Simulation summary

We ran r2SCAN on Cu2Ti2O5 (C2, #5) and found that its cell volume per atom is 12.3 A^3/atom. We ran r2SCAN on CaLaO2 (P-3m1, #164) and found that its cell volume per atom is 15.5 A^3/atom. We ran r2SCAN on MgSiO3 (P-1, #2) and found that its cell volume per atom is 10.0 A^3/atom. Experimentally, MgSiO3 (Pbca) has a volume of 10.42 Å³/atom (diffraction). When Ta2PtSn3 (Pmma, #51) is calculated with r2SCAN, the cell volume per atom is 25.2 A^3/atom. We ran r2SCAN on Ga3VO7 (R3m, #160) and found that its cell volume per atom is 11.9 A^3/atom. When Fe2GeAs (P-6m2, #187) is calculated with r2SCAN, the cell volume per atom is 14.9 A^3/atom. We ran r2SCAN on HoTi3Sn (P-3, #147) and found that its cell volume per atom is 24.3 A^3/atom. We ran r2SCAN+rVV10 on RhAu3Sb2 (P2_1/m, #11) and found that its cell volume per atom is 20.2 A^3/atom.